orthorhombic NiO6Ta2 (Cmmm) / SevenNet-0 (machine-learned potential) (remark: not the ground state) / mean atomic volume 11.7 Å³ per atom; vs experimental value: NiO6Ta2 (P42/mnm): volume = 11.33 Å³/atom (diffraction)
tetragonal CuPTe3 (P42/mnm), -0.75% biaxial strain in the (001) plane / DFT (r2SCAN) / lattice parameter along the a axis 5.617 Å / unit-cell parameter c 17.50 Å / theoretical density 5.742 g/cc / nearest-neighbor distance averaged over all atoms 2.539 Å / minimum distance from Te to its nearest neighbors 2.514 Å / longest Te–X distance (X = first-shell neighbor) 2.680 Å